First-principles data

With DFT (PBE), we obtain for Y2O3 in R-3c a volume of 14.8 Å³/atom. Experimentally, Y2O3 (Ia-3) has a volume of 14.87 Å³/atom (diffraction). With PET-OMAD-S (machine-learned potential), we obtain for ordered In0.25Ga0.75Sb in P-43m a volume of 30.0 Å³/atom.